First-principles data

Q: What does MEAM (force field) give for CoNiAl₂ [Pmmm, #47]?
A: The average volume per atom is 11.8 Å^3/atom.

Task: estimate the PET-OMAD-S (machine-learned potential) result for La2Lu2Si3 [P-6m2] (at 1.5 GPa).
Answer: average volume per atom 28.8 Å^3/atom

Q: What does DFT (LDA) give for dreyerite (BVO)?
A: The average volume per atom is 14.0 Å^3/atom.
In the lab, it shows a volume of 14.63 Å³/atom (diffraction).

Task: estimate the rigid-ion Morse (force field) result for θ-aluminum oxide [C2/m, #12] (+1% biaxial strain in the (001) plane).
Answer: average volume per atom 9.0 Å^3/atom
Experiment gives unstrained Al2O3 (C2/m) a volume of 9.37 Å³/atom (diffraction).

Task: estimate the DFT (LDA) result for VMoP₂ [P3m1, #156].
Answer: average volume per atom 13.4 Å^3/atom

Q: What does DFT-PBE give for Ti₂V₂Si₃Pd [Pm, #6] (+1% uniaxial strain along [001])?
A: The average volume per atom is 14.8 Å^3/atom.

Q: What does DFT-PBEsol give for IrPtSi2 [Pmn21]?
A: The average volume per atom is 14.5 Å^3/atom.

Q: What does SevenNet-l3i5 (machine-learned potential) give for cubic HfO2 [Fm-3m] (at 6 GPa)?
A: The average volume per atom is 10.7 Å^3/atom.
Experimentally, HfO2 (Fm-3m) at ambient pressure has a volume of 11.15 Å³/atom (diffraction).

Task: estimate the DFT-PBE result for Pb2TiNbO6 [P4/mmm] (-1.5% biaxial strain in the (001) plane).
Answer: average volume per atom 12.8 Å^3/atom

Task: estimate the TPSS result for Zn3SeTe2 [Imm2].
Answer: average volume per atom 26.6 Å^3/atom

Task: estimate the DFT-r2SCAN result for TaAl₂ [Cmmm, #65].
Answer: average volume per atom 15.9 Å^3/atom

Task: estimate the DFT-PBEsol result for MgZn3O4 [P3m1] (+4.5% uniaxial strain along [0001]).
Answer: average volume per atom 12.1 Å^3/atom

Task: estimate the PET-MAD-S 1.6 (machine-learned potential) result for RbTe₂Se₆ [R3̄m, #166] (at 2 GPa).
Answer: average volume per atom 32.4 Å^3/atom

Task: estimate the DFT-PBE result for CaF2-type nickel disilicide.
Answer: average volume per atom 13.5 Å^3/atom
As measured, it has a volume of 13.17 Å³/atom (diffraction).

Q: What does MACE-MPA-0 (machine-learned potential) give for Co₃Au₃Sn₂ [Amm2, #38]?
A: The average volume per atom is 17.2 Å^3/atom.

Q: What does DFT-PBEsol give for Ba2BiTaS6 [Fm-3m] (at 8 GPa)?
A: The average volume per atom is 23.7 Å^3/atom.

Task: estimate the CHGNet 0.3.0 (machine-learned potential) result for Co₃PdSi₈ [Cmmm, #65] (at 4 GPa).
Answer: average volume per atom 13.2 Å^3/atom

Q: What does DFT (LDA) give for Y₂GaAl₃N₆ [P3m1, #156]?
A: The average volume per atom is 10.3 Å^3/atom.

Q: What does DFT-PBEsol give for Pb₃Sb [Pm, #6]?
A: The average volume per atom is 29.5 Å^3/atom.

Task: estimate the DFT-r2SCAN result for BiFeO3 [R3m].
Answer: average volume per atom 13.2 Å^3/atom
In experiments on BiFeO3 (R3c), the volume is 12.47 Å³/atom (295 K, diffraction).

Task: estimate the DFT-PBEsol result for Ni₃Al₄ [C2/m, #12] (+1.2% biaxial strain in the (100) plane).
Answer: average volume per atom 14.1 Å^3/atom

Q: What does PBE+D3(BJ) give for zinc-blende BeSe [F-43m] (-2.4% uniaxial strain along [111])?
A: The average volume per atom is 16.4 Å^3/atom.

Q: What does rev-vdW-DF2 give for MoVSn₂Se₈ [Pm, #6] (+1.6% biaxial strain in the (001) plane)?
A: The average volume per atom is 23.5 Å^3/atom.

Task: estimate the PET-MAD-S 1.6 (machine-learned potential) result for Na₂PtSi₂ [P3̄m1, #164].
Answer: average volume per atom 28.8 Å^3/atom

Task: estimate the DFT-r2SCAN result for Nb2CN [C2/m] (+1.5% uniaxial strain along [100]).
Answer: average volume per atom 11.2 Å^3/atom

Q: What does MS2 give for Sr₂TiHfO₆ [P4/mmm, #123]?
A: The average volume per atom is 12.9 Å^3/atom.

Task: estimate the WC result for Mg7SeSTe5 [Cm].
Answer: average volume per atom 30.8 Å^3/atom

Task: estimate the DFT-PBE result for InCuAl₂O₄ [P6̄m2, #187].
Answer: average volume per atom 11.2 Å^3/atom

Q: What does DFT-r2SCAN give for Ge3SSe2 [Immm]?
A: The average volume per atom is 21.3 Å^3/atom.

Task: estimate the PET-OMat-S (machine-learned potential) result for Pt₄GeSi₃ [R3m, #160].
Answer: average volume per atom 15.6 Å^3/atom

Q: What does DFT-PBEsol give for CoNi₃ [P6₃/mmc, #194]?
A: The average volume per atom is 10.4 Å^3/atom.

Q: What does DFT-PBEsol give for ScInP2 [P4/mmm]?
A: The average volume per atom is 19.6 Å^3/atom.